{"formula": "tetragonal W2Si", "sg": "I4/mcm", "xc": "r²SCAN", "ρph(300 K) along the best-conducting direction (r2SCAN) [μΩ cm]": 15.55, "resistivity anisotropy ρ_max/ρ_min (r2SCAN)": 1.91, "ρph(77 K) from Ziman's formula with r2SCAN [μΩ cm]": 3.66, "r2SCAN relative temperature coefficient of the electron-phonon resistivity, d(ln ρ)/dT, at 300 K [% per K]": 0.365, "electron transport lifetime τtr at 300 K (Drude model, r2SCAN) [fs]": 6.8, "ħω_p (r²SCAN) [eV]": 5.62}
{"formula": "rhombohedral Gd2O3", "sg": "R-3", "xc": "r²SCAN", "V/N [A^3/atom]": 15.8, "lab value": "Gd2O3 (Ia-3): volume 15.70 Å³/atom (diffraction)"}
{"formula": "hexagonal AcHgTl", "sg": "P63mc", "xc": "r²SCAN+rVV10", "B0 [GPa]": 56}
{"formula": "Li2MgTiO4", "sg": "I-4m2", "xc": "r²SCAN", "net magnetization [Bohr magnetons per atom]": 0.00}
{"formula": "orthorhombic Rb2S3", "sg": "Cmc21", "xc": "r²SCAN+rVV10", "calculated Eg^dir [eV]": 1.64}
{"formula": "Mg4VO5", "sg": "I4/m", "xc": "Boltzmann equation in the hybrid HSE06", "remark": "without scattering by spins", "highest-to-lowest directional ratio of lattice thermal conductivity κl at 300 K obtained by solving the BTE with HSE06": 1.03, "HSE06 lattice thermal conductivity along the least conductive direction at 300 K [W/(m·K)]": 31.9, "average lattice thermal conductivity at 300 K from the Boltzmann transport equation (HSE06) [W/(m·K)]": 32.29}
{"formula": "orthorhombic TaWB", "sg": "Cmcm", "case": "(101) slab", "xc": "r²SCAN", "specific surface energy [J/m²]": 3.38}
{"formula": "CaMgSi2O6 diopside", "xc": "Boltzmann equation in r²SCAN", "coherence fraction κC/(κP + κC) at 300 K from r2SCAN BTE calculations [%]": 7.13, "lattice thermal conductivity anisotropy ratio κ_max/κ_min at 300 K (BTE, r2SCAN)": 1.76, "minimum over directions of the r2SCAN lattice thermal conductivity (LTC) at 300 K [W/(m·K)]": 5.95, "mean relative phonon linewidth at 300 K (BTE, r2SCAN) [%]": 1.24, "BTE-calculated mean phonon thermal conductivity κph at 300 K using the r²SCAN functional [W/(m·K)]": 7.74, "lab value": "thermal conductivity 4.96 W/(m K) (diopside, 298 K)"}
{"formula": "orthorhombic NbMoB2", "sg": "Amm2", "case": "spin-orbit: if heavy", "xc": "isotropic Eliashberg theory in r²SCAN", "superconducting critical temperature Tc (isotropic Migdal–Eliashberg, r2SCAN, with any spin–orbit coupling correction) [K]": 3.4}
{"formula": "CaMg8", "sg": "I4/mmm", "xc": "r²SCAN", "net magnetization [Bohr magnetons per atom]": 0.00}
{"formula": "monoclinic Tl4As2S5", "sg": "Cm", "xc": "r²SCAN+rVV10", "V/N [A^3/atom]": 26.9}
{"formula": "cubic Ca4Nb6O19", "sg": "I23", "xc": "r²SCAN+rVV10", "ΔEf [eV/atom]": -3.08}